DFT results

Task: estimate the HSE06 result for Zr3TiTa4Si4 (space group I4mm).
Answer: cell volume per atom 18 Å^3/atom

Q: What does r2SCAN give for MgBeGe2P4 (space group I-4) (keeping the MgBeSn2P4 lattice) (remark: without LO-TO splitting)?
A: The ω_max(Γ) is 423 cm-1.

Task: estimate the SevenNet-0 (machine-learned potential) result for TaVC (space group P31m).
Answer: shear modulus (VRH average) 61.87 GPa, E_Hill 170.4 GPa, elastic constant C11 313.8 GPa, elastic constant C12 196.8 GPa, elastic constant C13 192.3 GPa and elastic constant C33 292.3 GPa

Q: What does r²SCANh give for BaB2HfO6 (space group R-3)?
A: The calculated direct band gap is 6.337 eV.

Task: estimate the r2SCAN result for Zr2CrMnFe2 (space group C2/m) (remark: doubtful).
Answer: mass per unit volume 7.145 g/cc, average nearest-neighbour interatomic distance 2.668 Å, lattice parameter a 8.720 Å, lattice constant b 5.078 Å, cell length c 5.075 Å and interaxial angle β in the conventional cell 123.9 deg

Task: estimate the HSEsol result for TiPdAu (space group I4mm) (-1.5% isotropic strain within the (110) plane).
Answer: cell volume per atom 15 Å^3/atom

Task: estimate the PET-OMAD-S (machine-learned potential) result for Sc4PS3 (space group Pm-3m).
Answer: shear sound speed (polycrystalline) 4.096 km/s and elastic-constant Debye temperature TD 523.9 K

Task: estimate the mTASK result for ordered Zn0.5Hg0.5S (space group P3m1).
Answer: CBM effective mass 0.17 mₑ

Q: What does r2SCAN give for TiTaSi2 (space group P2/m)?
A: The DOS within ~0.2 eV of EF is 0.694 states/eV per atom and the Fermi-surface average of vF is 4.657 10⁵ m/s.

Task: estimate the PBEsol result for Sc3CoIrSn (space group I4/mmm).
Answer: cell volume per atom 18 Å^3/atom

Q: What does LDA+SOC give for Ba3Mg2Cu2As4 (space group P-3m1) (remark: doubtful: the gap is so narrow that the bands may be crossed or inverted)?
A: The calculated VBM–CBM gap is 0.0 eV.

Q: What does r2SCAN give for CdAg2TiS4 (space group I-4)?
A: The cell volume per atom is 23 Å^3/atom.

As measured, unstrained InP (zinc blende (B3), F-43m) has a highest zone-centre phonon of 306.9 cm⁻¹ (confocal micro-Raman).
Q: What does GFN1-xTB (tight binding) give for WZ indium phosphide (uniaxial [11-20] strain of -2.4%) (remark: without LO-TO splitting)?
A: The ω_max(Γ) is 341 cm-1.

Q: What does PET-OMAD-S (machine-learned potential) give for AlAgCu4 (space group F-43m)?
A: The K0 is 132 GPa.

Task: estimate the PET-OMat-S (machine-learned potential) result for Sc2IrAg (space group Fm-3m).
Answer: cell volume per atom 18 Å^3/atom

Task: estimate the TASK result for Zn2SbBr (space group P-4m2).
Answer: calculated direct band gap 2.346 eV